AgAuSn (space group I4/mmm) by PET-OMAD-S (machine-learned potential) (remark: without LO-TO splitting) → highest Γ-point phonon frequency 148 cm⁻¹
3C-SiC (space group F-43m) by DFT (LDA) (remark: doubtful: the result may have an error that comes from the set-up or the analysis) → electron effective mass 0.29 m₀ [experiment: electron mass = 0.31 m_e (zincblende)]
AlAs (aluminum arsenide), -2% isotropic strain within the (111) plane by DFT-PBEsol → a-axis lattice constant 5.627 angstrom, ρ 3.801 g/cm³, average nearest-neighbor distance ⟨dNN⟩ 2.431 angstrom, shortest As nearest-neighbour distance 2.431 angstrom, longest As bond length in the first coordination shell 2.455 angstrom, strain component in the direction normal to (111) 1.115 % [experiment: unstrained AlAs (cubic, F-43m): a = 5.662 Å; unstrained AlAs (zincblende, F-43m): density = 3.76 g/cm³]
BAs (boron arsenide) (space group Fmm2) by rev-vdW-DF2 → volume 19.1 Å³ per atom [experiment: BAs (F-43m): volume = 13.63 Å³/atom (diffraction)]
GaSb (gallium antimonide), +2% isotropic strain within the (001) plane by DFT-PBEsol (remark: without LO-TO splitting) → highest Γ-point phonon frequency 215 cm⁻¹ [experiment: GaSb (F-43m): highest zone-centre phonon = 226 cm⁻¹ (by Raman scattering, on a bulk sample)]
Ga2PBi (space group I-42d) by DFT-PBEsol → Hill shear modulus 34.32 GPa, polycrystalline Young's modulus (Hill) 86.26 GPa, single-crystal elastic constant C11 92.29 GPa, single-crystal elastic constant C12 41.37 GPa, single-crystal elastic constant C13 43.84 GPa, single-crystal elastic constant C33 88.99 GPa
CaPb3Te4 (space group Pm-3m) by DFT-PBEsol (remark: doubtful) → average electronic part of the relative permittivity 22.90, orientationally averaged refractive index in the long-wavelength limit 4.785
AuCu3-type LaPd3, -2.4% isotropic strain within the (001) plane by DFT-PBEsol (remark: without LO-TO splitting) → highest Γ-point phonon frequency 172 cm⁻¹
Ga2AlPSb2 (space group I-4m2) by PET-OMat-S (machine-learned potential) → enthalpy of formation -0.18 eV/atom
MgAgAs (space group F-43m) by DFT-PBEsol → average DOS within approximately ±0.2 eV of the Fermi level 0.109 states/eV per atom, Hill shear modulus 12.99 GPa, polycrystalline Young's modulus (Hill) 36.85 GPa, single-crystal elastic constant C11 79.20 GPa, single-crystal elastic constant C12 73.32 GPa, single-crystal elastic constant C44 30.64 GPa
rock-salt potassium iodide by DFT (LDA) → volume 39.5 Å³ per atom [experiment: volume = 43.78 Å³/atom (diffraction)]
rutile ruthenium dioxide, +3% isotropic strain within the (001) plane by DFT-PBE → average DOS within approximately ±0.2 eV of the Fermi level 0.765 states/eV per atom, E(ε) − E(0) 21.97 meV atom⁻¹, avg. in-plane stress (+ = tension) 10.03 GPa